Calculated properties

compound; space group; theory; remark; result; expt.
zinc-blende cobalt(II) oxide; No. 216; r²SCAN+U; -; "maximum atomic magnetic moment μ_max 2.44 Bohr magnetons; saturation magnetisation μ_0M_s 0.00 T; energy of the lowest non-ferromagnetic order relative to the ferromagnetic state -90 meV per magnetic atom"; CoO (rock salt, Fm-3m): ordered moment 3.8 μB (for Co)
MnGaAs2; I-42d; DFT (r2SCAN); -; "maximum atomic magnetic moment μ_max 3.89 Bohr magnetons; saturation magnetisation μ_0M_s 0.50 T; absolute value of the spin polarization at EF 100 %; energy of the lowest non-ferromagnetic order relative to the ferromagnetic state 71 meV per magnetic atom"; -
Na14Cu2Os7Ta9O48; No. 148; r²SCAN+U; -; "maximum atomic magnetic moment μ_max 1.24 Bohr magnetons; saturation magnetisation μ_0M_s 0.04 T; absolute value of the spin polarization at EF 34 %; energy of the lowest non-ferromagnetic order relative to the ferromagnetic state -141 meV per magnetic atom"; -
Cu2TaO3; P2/c; DFT (r2SCAN); the magnetic order is undecided; "maximum atomic magnetic moment μ_max 0.64 Bohr magnetons; saturation magnetisation μ_0M_s 0.04 T; absolute value of the spin polarization at EF 45 %; energy of the lowest non-ferromagnetic order relative to the ferromagnetic state 0.0 meV per magnetic atom"; -
RuNb2O7; Pnna; r²SCAN+rVV10; -; "maximum atomic magnetic moment μ_max 1.04 Bohr magnetons; saturation magnetisation μ_0M_s 0.00 T; energy of the lowest non-ferromagnetic order relative to the ferromagnetic state -24 meV per magnetic atom"; -
SrLa2Fe2O7; No. 107; r²SCAN+U; -; "maximum atomic magnetic moment μ_max 3.87 Bohr magnetons; saturation magnetisation μ_0M_s 0.00 T; energy of the lowest non-ferromagnetic order relative to the ferromagnetic state -276 meV per magnetic atom"; -
calcium-ferrite-type CaCr2O4; -; r²SCAN+U; -; "maximum atomic magnetic moment μ_max 2.42 Bohr magnetons; saturation magnetisation μ_0M_s 0.00 T; energy of the lowest non-ferromagnetic order relative to the ferromagnetic state -13 meV per magnetic atom"; ordered moment 2.88 μB (for Cr, 1.5 K, neutron powder diffraction)
MnIr4Ge; No. 164; DFT (r2SCAN); -; "maximum atomic magnetic moment μ_max 3.53 Bohr magnetons; saturation magnetisation μ_0M_s 0.00 T; absolute value of the spin polarization at EF 0.00 %; energy of the lowest non-ferromagnetic order relative to the ferromagnetic state -191 meV per magnetic atom"; -
SnMo2O7; Pnma; r²SCAN+rVV10; the magnetic order is undecided; "maximum atomic magnetic moment μ_max 0.11 Bohr magnetons; saturation magnetisation μ_0M_s 0.04 T; absolute value of the spin polarization at EF 29 %; energy of the lowest non-ferromagnetic order relative to the ferromagnetic state 0.0 meV per magnetic atom"; -
Fe3GaO6; No. 148; r²SCAN+U; -; "maximum atomic magnetic moment μ_max 3.95 Bohr magnetons; saturation magnetisation μ_0M_s 0.00 T; energy of the lowest non-ferromagnetic order relative to the ferromagnetic state -180 meV per magnetic atom"; -
Ca2Fe2TaN5; No. 36; DFT (r2SCAN); -; "maximum atomic magnetic moment μ_max 3.18 Bohr magnetons; energy of the lowest non-ferromagnetic order relative to the ferromagnetic state -608 meV per magnetic atom"; -
TiCrIr2; No. 139; DFT-PBEsol; -; "maximum atomic magnetic moment μ_max 2.03 Bohr magnetons; saturation magnetisation μ_0M_s 0.00 T; absolute value of the spin polarization at EF 0.00 %; energy of the lowest non-ferromagnetic order relative to the ferromagnetic state -82 meV per magnetic atom"; -
Cu5V2O9; No. 187; r²SCAN+U; the magnetic order is undecided; "maximum atomic magnetic moment μ_max 0.64 Bohr magnetons; saturation magnetisation μ_0M_s 0.00 T; energy of the lowest non-ferromagnetic order relative to the ferromagnetic state -23 meV per magnetic atom"; -
Ag2ZnRuO4; P-1; DFT (r2SCAN); the magnetic order is undecided; "maximum atomic magnetic moment μ_max 0.75 Bohr magnetons; saturation magnetisation μ_0M_s 0.00 T"; -
guyanaite (chromium oxyhydroxide); No. 31; r²SCAN+U; -; "maximum atomic magnetic moment μ_max 2.41 Bohr magnetons; saturation magnetisation μ_0M_s 0.00 T; energy of the lowest non-ferromagnetic order relative to the ferromagnetic state -3 meV per magnetic atom"; -
FeCrO3; No. 12; hybrid DFT (HSE06); -; "maximum atomic magnetic moment μ_max 3.74 Bohr magnetons; saturation magnetisation μ_0M_s 0.00 T; energy of the lowest non-ferromagnetic order relative to the ferromagnetic state -145 meV per magnetic atom"; -